Benchmark for zinc-blende HgTe

Cohesive energy. Calculations give 1.47 eV/atom with DFT (PBE), 1.57 eV/atom with DFT (r2SCAN), 1.47 eV/atom with the RPA on formation and cohesion (on r2SCAN's orbitals) and 1.78 eV/atom with r2SCAN+rVV10. Experiment gives 1.64 eV per atom.

Thermal expansion at 300 K. Calculations give 5.572 10⁻⁶/K with DFT (PBEsol). Measurements give 4.6 10⁻⁶/K (300 K), 4 10⁻⁶/K (zincblende, 300 K), 4.8 10⁻⁶/K (300 K) and 4.7 10⁻⁶/K (300 K, handbook value).

Bulk modulus. Calculations give 30.5 GPa with PET-OMat, Reuss's bound at 300 K, on a structure that the potential relaxed and DFT didn't, 47.09 GPa with DFT-LDA, 40.01 GPa with DFT (r2SCAN), 44.7 GPa with r2SCAN0, 41.06 GPa with revPBE+D3(BJ), 42.05 GPa with DFT (PBEsol), 34.34 GPa with DFT (PBE), 41.3 GPa with PBE0, 40.5 GPa with hybrid DFT (HSE06), 26.3 GPa with BLYP, 38.9 GPa with AM05, 39.42 GPa with SevenNet-0+D3(BJ) (machine-learned potential), 46.1 GPa with HSEsol and 40.69 GPa with PET-MAD-S 1.6+D3(BJ) (machine-learned potential). Measurements give 42.3 GPa, 45.5 GPa, 43 GPa (zincblende) and 47.59 GPa.

Young's modulus. Calculations give 39.7 GPa with r2SCANh, 37.64 GPa with PBE+D3(BJ), 37.8 GPa with B3LYP, 32.76 GPa with PW91, 30.7 GPa with revPBE+D3, 37 GPa with DFT (r2SCAN), 32.21 GPa with SevenNet-l3i5 (machine-learned potential), 40.72 GPa with DFT-LDA, 30.8 GPa with optB88-vdW, 29.4 GPa with rVV10, 34.73 GPa with DFT (PBE), 30.6 GPa with BLYP, 41.9 GPa with PBE0 and 32.7 GPa with RPBE. Experiment gives 39.4 GPa (290 K, Hill average from single-crystal stiffnesses).

Lattice thermal conductivity at 300 K. Calculations give 1.274 W/(m K) with DFT (r2SCAN), 1.244 W/(m K) with PET-MAD-S 1.6+D3(BJ) (machine-learned potential) and 2.266 W/(m K) with DFT (PBEsol). Experiment gives 2 W/(m K) (thermal conductivity, 298 K, undoped).

Debye temperature. Calculations give 135.3 K with r2SCAN+D3(BJ), 140.5 K with DFT-LDA, 131.4 K with DFT (PBE), 135.9 K with DFT (r2SCAN), 128 K with PW91, 154.1 K with PET-OMat-S (machine-learned potential), 135.8 K with WC, 108.6 K with SevenNet-0 (machine-learned potential), 137.4 K with DFT (PBEsol), 134 K with r2SCAN+rVV10, 138.3 K with Stillinger-Weber (force field), 133.7 K with PBEsol+D3(BJ), 108.6 K with PET-OMAD-S (machine-learned potential) and 140.8 K with MACE-MPA-0 (machine-learned potential). Experiment gives 143 K (cubic).

C11. Calculations give 44 GPa with DFT (PBE), 39.1 GPa with SevenNet-0 (machine-learned potential), 43.14 GPa with PET-MAD-S 1.6 (machine-learned potential), 49.1 GPa with vdW-DF-cx, 57.29 GPa with PBEsol+D3(BJ), 52.56 GPa with DFT (PBEsol), 52.16 GPa with WC, 52.4 GPa with r2SCAN+D3, 58.4 GPa with DFT-LDA, 48.6 GPa with PBE+D3, 50.36 GPa with PET-OMat-S (machine-learned potential), 48.5 GPa with revPBE+D3, 50.2 GPa with DFT (r2SCAN) and 32.1 GPa with vdW-DF2. In the lab it is 54.8 GPa (zincblende, 290 K), 53.86 GPa (single crystal, 290 K, ultrasonic) and 53.6 GPa (cubic).

Shear modulus. Calculations give 15.7 GPa with PBE0, 14.9 GPa with HSE06+D3, 15.6 GPa with hybrid DFT (HSE06), 12.5 GPa with RPBE, 12.03 GPa with SevenNet-l3i5 (machine-learned potential), 12.3 GPa with PBE+D3, 14.99 GPa with DFT-LDA, 13.04 GPa with DFT (PBE), 0.43 GPa with CHGNet 0.3.0 (machine-learned potential), 13.78 GPa with DFT (r2SCAN), 8.54 GPa with SevenNet-0 (machine-learned potential), 13.6 GPa with r2SCAN+D3, 14.08 GPa with DFT (PBEsol) and 17.59 GPa with PET-OMat-S (machine-learned potential). Experiment gives 14.6 GPa (290 K, Hill average from single-crystal stiffnesses).

Density. Calculations give 7.671 g/cm³ with DFT (r2SCAN), 7.84 g/cm³ with r2SCAN+rVV10, 8.18 g/cm³ with DFT-LDA, 8.14 g/cm³ with HSE06+D3, 7.876 g/cm³ with DFT (PBEsol), 7.75 g/cm³ with r2SCANh and 7.392 g/cm³ with DFT (PBE). Measurements give 8.17 g/cm³.

Longitudinal speed of sound. Calculations give 2.84 km/s with PET-OMat-S+D3(BJ) (machine-learned potential), 2.588 km/s with SevenNet-l3i5 (machine-learned potential), 2.642 km/s with DFT (PBE), 2.548 km/s with PET-MAD-S 1.6 (machine-learned potential), 2.781 km/s with DFT (PBEsol), 2.767 km/s with WC, 2.796 km/s with MACE-MPA-0 (machine-learned potential), 2.784 km/s with r2SCAN+D3(BJ), 2.84 km/s with PET-OMat-S (machine-learned potential), 2.786 km/s with r2SCAN+rVV10, 2.494 km/s with SevenNet-0+D3(BJ) (machine-learned potential), 2.446 km/s with SevenNet-0 (machine-learned potential), 2.868 km/s with DFT-LDA and 2.756 km/s with DFT (r2SCAN). Measurements give 2.76 km/s (298 K).